Simulation summary

Li6MnCl8 in Fm-3m by PBE => largest spin moment on one atom 4.435 μB
MgLa₂O₄ in I4/mmm, no. 139, under biaxial strain of +0.8% in the (001) plane by LAK => energy relative to the unstrained cell 1.009 meV/atom, mean in-plane stress, positive in tension 1.867 GPa
SrPbCrNbO₆ in F4̄3m, no. 216, under biaxial strain of -1.5% in the (001) plane by PBE => net magnetic moment 0.30 μB per atom
CaPbSn₂O₆ in Amm2, no. 38 by PBE => longest distance from Pb to its first shell of neighbours 2.769 Å
PtSSe, sheet, +3% biaxial strain in its plane by PBEsol => energy relative to the unstrained cell 21.60 meV/atom, mean in-plane stress, positive in tension 2.897 N/m
TiCu in P6̄m2, no. 187 by MACE-MPA-0 (machine-learned potential) => lowest optical phonon at the zone centre (negative if imaginary) 116.5 cm⁻¹
AlB₇N₈ in Fmm2, no. 42 by GFN1-xTB (tight binding) (remark: doubtful: it relaxed to a cell whose proportions differ from the given one's by over 8%) => volume 10.4 Å³ per atom
RuCu₉Al₂ in P3̄m1, no. 164 by SevenNet-0 (machine-learned potential) => formation energy -0.01 eV per atom
Sn₃GeS₂Se₆ in P3̄m1, no. 164, under biaxial strain of +0.8% in the (0001) plane by PBE+D3(BJ) => strain normal to the (0001) plane -0.932 %
Sc3BSn in Pm-3m by MACE-MPA-0 (machine-learned potential) => volume 20.0 Å³ per atom [experiment: volume 19.10 Å³/atom (diffraction)]
bcc molybdenum by PBEsol => lattice constant a 3.128 Å, density 10.41 g/cm³, mean distance to the nearest neighbour 2.709 Å, shortest distance from Mo to its first shell of neighbours 2.709 Å, longest distance from Mo to its first shell of neighbours 2.709 Å [experiment: a = 3.14 Å, density 10.2 g/cm³ (bc cubic, 293 K)]
Fe₂Si₅ in P4/mmm, no. 123, under biaxial strain of -3% in the (001) plane by PBE => density of states within about 0.4 eV of the Fermi level 0.343 states/eV per atom, energy relative to the unstrained cell 27.15 meV/atom, mean in-plane stress, positive in tension -11.77 GPa
Pb₂SnHfO₆ in R3m, no. 160 by PBE0 => computed band gap 5.15 eV
Sc₄AlN₅ in R3̄m, no. 166, uniaxial strain ε = +2.4% along [0001] by PBEsol => volume 10.8 Å³ per atom
bixbyite indium(III) oxide by SevenNet-0 (machine-learned potential) => volume 13.6 Å³ per atom [experiment: volume 12.94 Å³/atom (diffraction)]
KLiTa₂O₆ in R3, no. 146, under 6 GPa by PBE => hole mass (harmonic mean over directions) 2.262 m_e
CaMgCl4 in C2/m, +2% uniaxial strain along [010], other dimensions held by PBE+D3(BJ) => lowest optical phonon at the zone centre (negative if imaginary) 80.45 cm⁻¹
Ta₂WTiSi₄ in Pmm2, no. 25 by PBEsol => formation energy -0.35 eV per atom
Pb₅Ge₁₁ in P3m1, no. 156 by LDA => volume 26.3 Å³ per atom
PtNi₃Si₄ in Cmc2₁, no. 36, uniaxial strain ε = +1.6% along [010] by rSCAN => volume 12.8 Å³ per atom
AuCuSn2 in P3m1, +1% uniaxial strain along [0001] by r2SCAN => density of states within about 0.4 eV of the Fermi level 0.317 states/eV per atom, uniaxial stress, positive in tension 1.408 GPa
LiAgNb₂O₆ in R3, no. 146, biaxially strained by +3.6% in the (0001) plane, cell otherwise fixed by HSE06@PBE => computed band gap 4.51 eV
NbVN₂ in P3m1, no. 156 by PBEsol => formation energy -0.89 eV per atom
Ti₂NbMoC₄ in R3m, no. 160, strained +6.75% in shear between [0001] and [11̄00] by MACE-MPA-0 (machine-learned potential) => energy relative to the unstrained cell 30.46 meV/atom, shear stress 11.67 GPa